Calculations on Al3B5C (Amm2, No. 38) (lattice fixed to that of Mg3B5C) with revPBE yield a density of states within about 0.2 eV of the Fermi level of 0.178 states/eV per atom.
When NiFe (P4/mmm) is measured, the volume is 11.49 Å³/atom (diffraction). With PET-OMat-S (machine-learned potential), we obtain for L10 NiFe (P4/mmm, No. 123) a volume of 11.2 Å³/atom.
With PBEsol, we obtain for RbSn2Sb3O12 (R-3) a hole mass (harmonic mean over directions) of 5.648 m_e.
Calculations on InAlO3 (P63/mmc, No. 194) with PBE yield a lowest optical phonon at the zone centre (negative if imaginary) of 90.45 cm⁻¹.
Calculations on ordered Cd0.25Zn0.75S (P3m1, No. 156) (uniaxial [0001] strain of +2.4%, laterally clamped) with PBE (remark: without LO-TO splitting) yield a highest zone-center phonon frequency of 311 cm-1.
Calculations on Be2Cd2SeTe3 (C2, No. 5) with r2SCAN yield a volume of 26.6 Å³/atom.
Calculations on ZrTiSn2S8 (P2/m, No. 10) ((001) plane strained biaxially by +1.6%) with PBE+D3(BJ) yield a longest distance from S to its first shell of neighbours of 2.640 Å and a strain normal to the (001) plane of -1.313 %.
With PBE, we obtain for IrCo3Si4 (R3, No. 146) ([0001]–[1-100] shear strain: +3%) a calculated band gap of 0.00 eV.
With r2SCAN+rVV10, we obtain for WMoP2I2 (Pmc21) (+2% uniaxial strain along [001]) a density of states within about 0.4 eV of the Fermi level of 0.556 states/eV per atom.
Experiment gives Sn3N4 (Fd-3m) a band gap of 1.6 eV (powder, soft X-ray absorption and emission spectroscopy). With vdW-DF2, we obtain for beta-Sn3N4 (P63/m) (started as P63/m) (remark: doubtful: the gap is so narrow that the bands may be crossed or inverted) a calculated band gap of 0.12 eV.
With PW91, we obtain for Ti3V2C2N3 (R3m, No. 160) ([0001]–[1-100] shear strain: +5.4%) a density of states within about 0.2 eV of the Fermi level of 0.430 states/eV per atom.
Experimentally, As (R-3m) has a volume of 21.33 Å³/atom (78 K, diffraction). With SevenNet-0 (machine-learned potential), we obtain for As (Pm-3m) a volume of 20.3 Å³/atom.